Simulation summary

Task: estimate the PET-OMat-S (machine-learned potential) result for Cs4Ca2TeS3 (space group No. 8).
Answer: highest zone-centre vibration of the computed cell 283.6 cm⁻¹ and energy of mixing from Cs2CaTe2 and Cs2CaS2 in the Ibam structure 4.480 meV/atom

Q: What does SevenNet-0 (machine-learned potential) give for Mg4Hg2Se2TeS3 (space group No. 5)?
A: The volume is 27.3 Å³/atom.

Task: estimate the r2SCAN+D3(BJ) result for Sn2SSeTe2 (space group P3m1) (-1% biaxial strain in the (0001) plane).
Answer: lattice constant a 3.900 Å, lattice constant c 12.65 Å, density 6.015 g/cm³, mean distance to the nearest neighbour 2.764 Å, shortest distance from S to its first shell of neighbours 2.660 Å and longest distance from S to its first shell of neighbours 2.660 Å

Task: estimate the GGA-PBEsol result for Pb2HgSnSe4 (space group No. 166) (remark: doubtful: the cell is unstable against strain in DFT).
Answer: elastic constant C11 70.86 GPa, elastic constant C12 58.12 GPa, elastic constant C13 46.67 GPa, elastic constant C33 76.44 GPa and elastic constant C44 -2.43 GPa

Q: What does GGA-PBEsol give for VMo5Ge2 (space group P-4m2)?
A: The density of states within about 0.2 eV of the Fermi level is 0.523 states/eV per atom, the shear modulus (Hill average) is 129.8 GPa, the Young's modulus (Hill average) is 331.9 GPa, the elastic constant C11 is 461.0 GPa, the elastic constant C12 is 141.8 GPa and the elastic constant C13 is 145.4 GPa.

Task: estimate the GGA-PBEsol result for LaRu2Cu2C (space group P4/mmm).
Answer: density of states within about 0.2 eV of the Fermi level 0.809 states/eV per atom, shear modulus (Hill average) 67.70 GPa, Young's modulus (Hill average) 179.9 GPa, elastic constant C11 366.2 GPa, elastic constant C12 93.38 GPa and elastic constant C13 118.2 GPa

Task: estimate the GGA-PBEsol result for Ta2WIr (space group No. 225).
Answer: elastic constant C44 126.1 GPa, Poisson's ratio (Hill average) 0.319, longitudinal speed of sound in a polycrystal 4.782 km/s, transverse speed of sound in a polycrystal 2.467 km/s and elastic Debye temperature 325.4 K

Q: What does PET-OMAD-S (machine-learned potential) give for double perovskite Ba2MgWO6 (space group No. 225)?
A: The volume is 13.2 Å³/atom.
In the lab, it shows a volume of 13.35 Å³/atom (diffraction).

Task: estimate the HSE result for Al7As2Sb5 (space group No. 160) (+1% uniaxial strain along [11-20]).
Answer: mean transverse strain -0.240 %

Q: What does GGA-PBEsol give for BaCaZn (space group I4mm)?
A: The bulk modulus is 20 GPa.

Q: What does r2SCAN+SOC give for MoFe2Al (space group No. 225) (remark: not the ground state; doubtful)?
A: The net moment is 0.83 μB/atom.

Q: What does r²SCAN give for Y2IrAuC (space group No. 123)?
A: The volume is 19.2 Å³/atom.

Task: estimate the MACE-MPA-0 (machine-learned potential) result for V2TaSi2 (space group No. 127) (remark: without LO-TO splitting).
Answer: top optical phonon 437 cm-1

Q: What does optB88-vdW give for WNb5C6 (space group No. 187)?
A: The volume is 11.5 Å³/atom.

Task: estimate the PET-OMat-S (machine-learned potential) result for SiSe2 (space group No. 122) (+3.6% biaxial strain in the (001) plane).
Answer: volume 28.9 Å³/atom
In experiments on unstrained SiSe2 (Ibam), the volume is 28.25 Å³/atom (diffraction).

Task: estimate the HSE result for Ga2AlN3 (space group No. 44) (+2% biaxial strain in the (001) plane).
Answer: theoretical smallest direct gap 3.603 eV
As measured, Ga2AlN3 (alloy, P63mc) has a band gap of 4.09 eV (film, photoluminescence peak).

Task: estimate the GGA-PBEsol result for KRbAgRhF6 (space group No. 216).
Answer: mean electron mass 0.91 m_e

Task: estimate the GGA-PBEsol result for ThNF (space group No. 166) (+0.75% biaxial strain in the (0001) plane) (remark: without LO-TO splitting).
Answer: top optical phonon 564 cm-1

Task: estimate the PET-OMat-S+D3(BJ) (machine-learned potential) result for ZnSiN2 (space group No. 166).
Answer: energy of formation -0.53 eV/atom

Q: What does r²SCAN give for WRu2Ag (space group Cmcm) (on the lattice of WRu2Ir)?
A: The density of states within about 0.2 eV of the Fermi level is 0.868 states/eV per atom.

Task: estimate the DFT-LDA result for NaRhSe2 (space group No. 166).
Answer: lowest optical phonon at the zone centre (negative if imaginary) 118.9 cm⁻¹

Q: What does DFT-LDA give for InAlP2 (space group I-42d) (+3% biaxial strain in the (001) plane, other dimensions held) (remark: without LO-TO splitting)?
A: The top optical phonon is 407 cm-1.

Q: What does vdW-DF-cx give for 1T-TiS2?
A: The density of states within about 0.2 eV of the Fermi level is 0.196 states/eV per atom and the mean Fermi velocity is 3.157 10⁵ m/s.

Q: What does PET-OMat-S (machine-learned potential) give for Ca2VO3 (space group Immm) (+1.6% uniaxial strain along [010])?
A: The highest zone-centre vibration of the computed cell is 468.3 cm⁻¹, the energy relative to the unstrained cell is 1.997 meV/atom and the uniaxial stress, positive in tension is 3.043 GPa.

Q: What does GGA-PBEsol give for Be2Pb5S4Se3 (space group No. 160)?
A: The volume is 23.3 Å³/atom.

Task: estimate the SevenNet-l3i5 (machine-learned potential) result for Sc2PbSnO6 (space group No. 146) (+2% biaxial strain in the (0001) plane).
Answer: energy relative to the unstrained cell 8.898 meV/atom and mean in-plane stress, positive in tension 5.262 GPa

Task: estimate the HSE result for K2NaAsBr2Cl4 (space group I4/mmm).
Answer: theoretical band gap 3.65 eV

Task: estimate the WC result for RuAl5 (space group No. 140) (on the lattice of CoAl5).
Answer: theoretical band gap 0.00 eV

Q: What does r²SCAN give for TiPdPtGa (space group No. 216) (on the lattice of TiPdNiGa)?
A: The mean distance to the nearest neighbour is 2.614 Å and the mean distance from the Pt site to its 8 nearest neighbours is 2.614 Å.

Q: What does r²SCAN give for Li3Lu2ScPt3Ge3 (space group No. 44)?
A: The lattice constant a is 4.493 Å, the lattice constant b is 13.49 Å, the lattice constant c is 6.364 Å, the density is 10.50 g/cm³ and the mean distance to the nearest neighbour is 2.716 Å.

Task: estimate the GGA-PBEsol result for BSi2Bi (space group No. 122).
Answer: energy of formation 0.27 eV/atom

Task: estimate the HSE result for SrZnOTe (space group No. 186) (-0.75% biaxial strain in the (10-10) plane).
Answer: theoretical smallest direct gap 2.928 eV